{"formula": "cubic CsTlF3", "sg": "Pm-3m", "xc": "SevenNet-0 (machine-learned potential)", "polycrystalline longitudinal sound velocity [km/s]": 3.171, "speed of sound (shear waves, polycrystal) [km/s]": 1.630, "Debye characteristic temperature from elastic data [K]": 193.7}
{"formula": "cubic ordered Al0.25In0.75N", "sg": "Pm-3m", "xc": "PET-OMAD-S (machine-learned potential)", "polycrystalline longitudinal sound velocity [km/s]": 6.707, "speed of sound (shear waves, polycrystal) [km/s]": 3.870, "Debye characteristic temperature from elastic data [K]": 563.6}
{"formula": "cubic BaTiO3", "sg": "Pm-3m", "case": "started as Pm-3m", "xc": "rigid-ion Morse (force field)", "polycrystalline longitudinal sound velocity [km/s]": 6.808, "speed of sound (shear waves, polycrystal) [km/s]": 3.812, "Debye characteristic temperature from elastic data [K]": 539.7, "experiment": "BaTiO3 (P4mm): longitudinal speed of sound = 5.65 km/s (293 K, sample density 5.5 g/cm3), transverse speed of sound = 3160 m/s, or 3.16 km/s (298 K, poled ceramic, constant D)"}
{"formula": "cubic ordered Ba0.5Sr0.5NbO3", "sg": "Fm-3m", "xc": "SevenNet-0 (machine-learned potential)", "polycrystalline longitudinal sound velocity [km/s]": 6.653, "speed of sound (shear waves, polycrystal) [km/s]": 3.468, "Debye characteristic temperature from elastic data [K]": 479.2}
{"formula": "GeSi9", "sg": "Cm", "xc": "GFN1-xTB (tight binding)", "polycrystalline longitudinal sound velocity [km/s]": 7.671, "speed of sound (shear waves, polycrystal) [km/s]": 4.315, "Debye characteristic temperature from elastic data [K]": 508.4}
{"formula": "cubic Be5Pd", "sg": "F-43m", "xc": "CHGNet 0.3.0 (machine-learned potential)", "polycrystalline longitudinal sound velocity [km/s]": 6.196, "speed of sound (shear waves, polycrystal) [km/s]": 3.213, "Debye characteristic temperature from elastic data [K]": 514.0}
{"formula": "metacinnabar (mercury(II) sulfide)", "xc": "r2SCAN", "polycrystalline longitudinal sound velocity [km/s]": 3.262, "speed of sound (shear waves, polycrystal) [km/s]": 1.403, "Debye characteristic temperature from elastic data [K]": 159.0, "experiment": "HgS (cinnabar, P3121): longitudinal speed of sound = 2.4 km/s, transverse speed of sound = 1.27 km/s; HgS (phase not stated): Debye temperature = 152 K (calorimetric, extrapolated to 0 K)"}
{"formula": "TiRu", "sg": "Pm-3m", "case": "on the lattice of HfRu", "xc": "MACE-MPA-0 (machine-learned potential)", "polycrystalline longitudinal sound velocity [km/s]": 5.022, "speed of sound (shear waves, polycrystal) [km/s]": 2.966, "Debye characteristic temperature from elastic data [K]": 379.9}
{"formula": "B2 ruthenium monosilicide", "xc": "PBE", "polycrystalline longitudinal sound velocity [km/s]": 6.808, "speed of sound (shear waves, polycrystal) [km/s]": 3.501, "Debye characteristic temperature from elastic data [K]": 500.8}
{"formula": "cubic yttrium dialuminide", "sg": "Fd-3m", "xc": "PBE", "polycrystalline longitudinal sound velocity [km/s]": 6.407, "speed of sound (shear waves, polycrystal) [km/s]": 3.920, "Debye characteristic temperature from elastic data [K]": 471.9, "experiment": "Debye temperature = 473 K (MgCu2 type, calorimetric, specific heat)"}
{"formula": "fcc Fe", "sg": "Fm-3m", "xc": "MACE-MPA-0 (machine-learned potential)", "remark": "not the ground state", "polycrystalline longitudinal sound velocity [km/s]": 4.266, "speed of sound (shear waves, polycrystal) [km/s]": 2.896, "Debye characteristic temperature from elastic data [K]": 432.2, "experiment": "Fe (Im-3m): longitudinal speed of sound = 5950 m/s (293 K), transverse speed of sound = 3224 m/s (293 K, soft iron), Debye temperature = 470.2 K (calorimetric, low-temperature heat capacity)"}
{"formula": "cubic SrPbTi2O6", "sg": "Fm-3m", "xc": "SevenNet-0 (machine-learned potential)", "polycrystalline longitudinal sound velocity [km/s]": 6.649, "speed of sound (shear waves, polycrystal) [km/s]": 3.749, "Debye characteristic temperature from elastic data [K]": 536.4}
{"formula": "cubic copper tantalum selenide", "sg": "P-43m", "xc": "PET-OMAD-S (machine-learned potential)", "polycrystalline longitudinal sound velocity [km/s]": 3.136, "speed of sound (shear waves, polycrystal) [km/s]": 1.815, "Debye characteristic temperature from elastic data [K]": 214.4}
{"formula": "full-Heusler Co2FeGa", "xc": "MACE-MPA-0 (machine-learned potential)", "polycrystalline longitudinal sound velocity [km/s]": 6.270, "speed of sound (shear waves, polycrystal) [km/s]": 3.336, "Debye characteristic temperature from elastic data [K]": 487.5}
{"formula": "half-Heusler TiNiSi", "xc": "PET-OMat-S (machine-learned potential)", "polycrystalline longitudinal sound velocity [km/s]": 7.088, "speed of sound (shear waves, polycrystal) [km/s]": 4.178, "Debye characteristic temperature from elastic data [K]": 565.9}
{"formula": "cubic ordered Hf0.25Ti0.75N", "sg": "Pm-3m", "xc": "MACE-MPA-0 (machine-learned potential)", "polycrystalline longitudinal sound velocity [km/s]": 7.723, "speed of sound (shear waves, polycrystal) [km/s]": 4.404, "Debye characteristic temperature from elastic data [K]": 672.0}